DFT results

Compound & Space group & expt. & Functional & Remark & Result \\
\hline
CaCoTi(AsO4)3 & R3c, #161 & - & Boltzmann equation in r2SCAN+U & without scattering by spins & ratio of the best direction's lattice thermal conductivity to the worst's at 300 K by the Boltzmann equation in r2SCAN+U 1.05; lattice thermal conductivity in its worst direction at 300 K by the Boltzmann equation in r2SCAN+U 1.45 W/(m K); mean lattice thermal conductivity in r2SCAN+U at 300 K 1.50 W/(m K) \\
perovskite TmCrO3 & - & - & Boltzmann equation in r2SCAN+U & without scattering by spins & ratio of the best direction's lattice thermal conductivity to the worst's at 300 K by the Boltzmann equation in r2SCAN+U 1.19; lattice thermal conductivity in its worst direction at 300 K by the Boltzmann equation in r2SCAN+U 7.82 W/(m K); mean lattice thermal conductivity in r2SCAN+U at 300 K 8.50 W/(m K) \\
MoO(PO4) & Cc, #9 & - & Boltzmann equation in r2SCAN+U & without scattering by spins & ratio of the best direction's lattice thermal conductivity to the worst's at 300 K by the Boltzmann equation in r2SCAN+U 2.21; lattice thermal conductivity in its worst direction at 300 K by the Boltzmann equation in r2SCAN+U 3.30 W/(m K); mean lattice thermal conductivity in r2SCAN+U at 300 K 5.11 W/(m K) \\
cubic NiO & - & thermal conductivity 30 W/(m K) (300 K) & Boltzmann equation in r2SCAN+U & without scattering by spins & ratio of the best direction's lattice thermal conductivity to the worst's at 300 K by the Boltzmann equation in r2SCAN+U 1.00; lattice thermal conductivity in its worst direction at 300 K by the Boltzmann equation in r2SCAN+U 41.95 W/(m K); mean lattice thermal conductivity at 300 K by the Boltzmann equation in r2SCAN+U 41.95 W/(m K); mean lattice thermal conductivity in r2SCAN+U at 300 K in grains of 50 nm 15.2 W/(m K) \\